DFT results

Mo2Al3 [#139]; PET-OMAD-S (machine-learned potential); shear modulus (Hill average): 58.63 GPa; Young's modulus (Hill average): 154.9 GPa; elastic constant C11: 179.5 GPa; elastic constant C12: 149.4 GPa; elastic constant C13: 95.67 GPa; elastic constant C33: 256.7 GPa
brucite (MgH2O2); PBE+D3(BJ); elastic constant C33: 76.82 GPa; elastic constant C44: 29.00 GPa; Poisson's ratio (Hill average): 0.199; vs experimental value: C33 = 46.3 GPa (brucite, trigonal, single crystal, 300 K, Brillouin scattering), C44 = 21.7 GPa (brucite, trigonal, single crystal, 300 K, Brillouin scattering)
NaInO2 [#166]; GGA-PBEsol; bulk modulus: 100 GPa
AlB2-type TiB2 [P6/mmm], -4.5% biaxial strain in the (0001) plane, other dimensions held; PET-MAD-S 1.6 (machine-learned potential); energy relative to the unstrained cell: 70.23 meV/atom; mean in-plane stress, positive in tension: -32.36 GPa
2H-SnS2 [#164]; PBE+D3(BJ); lattice constant a: 3.668 Å; lattice constant c: 5.781 Å; density: 4.507 g/cm³; mean distance to the nearest neighbour: 2.583 Å; shortest distance from Sn to its first shell of neighbours: 2.583 Å; longest distance from Sn to its first shell of neighbours: 2.583 Å; vs experimental value: a = 3.651, c = 5.904 Å (single crystal, vapor transport, 750-700 C, X-ray diffraction), density = 4.5 g/cm³ (berndtite, synthetic)
Sc3InC [Pm-3m], on the lattice of Ti3InC; GGA-PBEsol; longitudinal speed of sound in a polycrystal: 8.326 km/s; transverse speed of sound in a polycrystal: 4.818 km/s; elastic Debye temperature: 648.3 K
Mg2Si [#225], under biaxial strain of -2.25% in the (001) plane; LDA; energy relative to the unstrained cell: 10.04 meV/atom; mean in-plane stress, positive in tension: -3.398 GPa
GeSi3 [#115]; GGA-PBEsol; volume: 20.6 Å³ per atom
ZnO, under 4 GPa pressure; GGA-PBEsol; shear modulus (Hill average): 36.04 GPa; Young's modulus (Hill average): 100.8 GPa; elastic constant C11: 215.5 GPa; elastic constant C12: 146.5 GPa; elastic constant C13: 132.3 GPa; vs experimental value: ZnO (P63mc) at ambient pressure: Young's modulus = 127 GPa, C11 = 209 GPa (single crystal), C13 = 105.1 GPa (single crystal); ZnO (hexagonal, P63mc) at ambient pressure: shear modulus = 45 GPa (polycrystal, 293 K); ZnO (zincite, P63mc) at ambient pressure: C12 = 121.1 GPa (single crystal, 298 K)
B2 PdCu [Pm-3m], +1.2% biaxial strain in the (001) plane; GGA-PBE; volume: 13.8 Å³ per atom; vs experimental value: unstrained PdCu (Pm-3m): volume = 13.34 Å³/atom (diffraction)
VNbCN [#156]; SevenNet-l3i5 (machine-learned potential); formation energy: -0.71 eV per atom
CaZnO2 [#141]; SevenNet-0 (machine-learned potential); volume: 12.2 Å³ per atom
LaCu2 [#191], uniaxial strain ε = +2.4% along [0001]; GGA-PBE; calculated band gap: 0.00 eV
K4H3Cl [#221]; r²SCAN (remark: doubtful: it includes the strain energy of another functional's geometry); formation energy: -0.74 eV per atom
WMo [#65]; GGA-PBEsol; phonon-limited resistivity at 300 K: 5.2 μΩ cm
LaRu2P2 [I4/mmm]; GGA-PBEsol; elastic constant C33: 108.0 GPa; elastic constant C44: 65.25 GPa; Poisson's ratio (Hill average): 0.247; longitudinal speed of sound in a polycrystal: 5.366 km/s; transverse speed of sound in a polycrystal: 3.110 km/s; elastic Debye temperature: 399.2 K
B2 RuGa [#221]; vdW-DF-cx; density of states within about 0.2 eV of the Fermi level: 0.874 states/eV per atom; mean Fermi velocity: 4.897 10⁵ m/s; Drude plasma energy (mean over directions): 7.527 eV; resistivity times mean free path, ρλ (mean over directions): 5.696 10⁻¹⁶ Ω m²
AlGaF6 [#148]; PBEsol+D3(BJ); energy of mixing from AlF3 and GaF3 in the R-3c structure: 11.95 meV/atom
CsRb3H4 [#221]; GGA-PBEsol; static dielectric constant: 9.8
hexagonal Li3P [#194], under biaxial strain of -1% in the (11-20) plane; GGA-PBEsol; Poisson's ratio (Hill average): 0.170; longitudinal speed of sound in a polycrystal: 7.827 km/s; transverse speed of sound in a polycrystal: 4.935 km/s; elastic Debye temperature: 670.0 K
TiW2 [I4/mmm]; EAM (force field); volume: 16.4 Å³ per atom
B2 CaPd; GGA-PBEsol; bulk modulus: 63 GPa
Li3Bi [#225], fixed Li3Sb cell; RPBE; calculated smallest direct gap: 1.065 eV
rhombohedral Sb [#166]; r²SCAN (remark: doubtful: the k-mesh, or the interpolation on it, may be too coarse); density of states within about 0.2 eV of the Fermi level: 0.066 states/eV per atom